HfCo₂NiSi₅ (space group P3m1), +0.8% uniaxial strain along [0001] by DFT-PBEsol -> density of states within about 0.2 eV of the Fermi energy 0.390 states/eV per atom, ΔE vs. the undeformed cell 0.333 meV/atom, axial stress under uniaxial loading (tensile positive) 1.301 GPa
Hf3ZrFe4 (space group P4/mmm), +2.25% shear strain between [110] and [001] by DFT-r2SCAN -> density of states within about 0.2 eV of the Fermi energy 0.254 states/eV per atom, ΔE vs. the undeformed cell 1.913 meV/atom, σ_shear 1.782 GPa
SrPdZnAsSb (space group P4/nmm) by r2SCAN+SOC -> density of states within about 0.2 eV of the Fermi energy 0.489 states/eV per atom
A15 Mo₃Ga (space group Pm-3n) by DFT-PBEsol -> density of states within about 0.2 eV of the Fermi energy 0.455 states/eV per atom
Ru2NiPtSi2 (space group P4/mmm) by DFT-PBEsol -> density of states within about 0.2 eV of the Fermi energy 0.823 states/eV per atom, Hill shear modulus 101.7 GPa, VRH Young's modulus 268.1 GPa, stiffness matrix element C11 356.6 GPa, stiffness matrix element C12 176.8 GPa, stiffness matrix element C13 191.6 GPa
V₂Re₂Mo₃ (space group C2/m) by DFT-HSE06 -> density of states within about 0.2 eV of the Fermi energy 0.400 states/eV per atom
cubic Laves phase TiCo₂ by DFT-r2SCAN -> density of states within about 0.2 eV of the Fermi energy 1.337 states/eV per atom
TaMo2S2Se4 (space group P3m1) by HSE06+D3(BJ) -> density of states within about 0.2 eV of the Fermi energy 0.206 states/eV per atom
Ta₇Ru (space group Im-3m) by HSE12s -> density of states within about 0.2 eV of the Fermi energy 0.958 states/eV per atom, Hill shear modulus 49.74 GPa, VRH Young's modulus 138.7 GPa, stiffness matrix element C11 308.6 GPa, stiffness matrix element C12 173.7 GPa, stiffness matrix element C44 40.49 GPa
TiCo₂Sn (space group P4/mmm), +1% biaxial strain in the (001) plane by mBEEF -> density of states within about 0.2 eV of the Fermi energy 0.233 states/eV per atom, mean magnitude of the group velocity on the Fermi surface 5.065 10⁵ m/s, DOS spin polarization near EF 52.12 %, largest local spin magnetic moment μ_spin 1.311 μB [experimental value: unstrained TiCo2Sn (Fm-3m): ordered moment = 1.03 μB (for Co, Moment per Co)]
EuNiGe₃ (space group I4mm) by BEEF-vdW -> density of states within about 0.2 eV of the Fermi energy 0.499 states/eV per atom, DOS spin polarization near EF 33.52 %, largest local spin magnetic moment μ_spin 6.534 μB
UPt₂Sn (space group P6₃/mmc), +2.4% biaxial strain in the (0001) plane, other dimensions held by PBEsol+SOC (remark: doubtful) -> density of states within about 0.2 eV of the Fermi energy 1.828 states/eV per atom, largest local spin magnetic moment μ_spin 0.763 μB, largest orbital moment magnitude on any atom 0.750 μB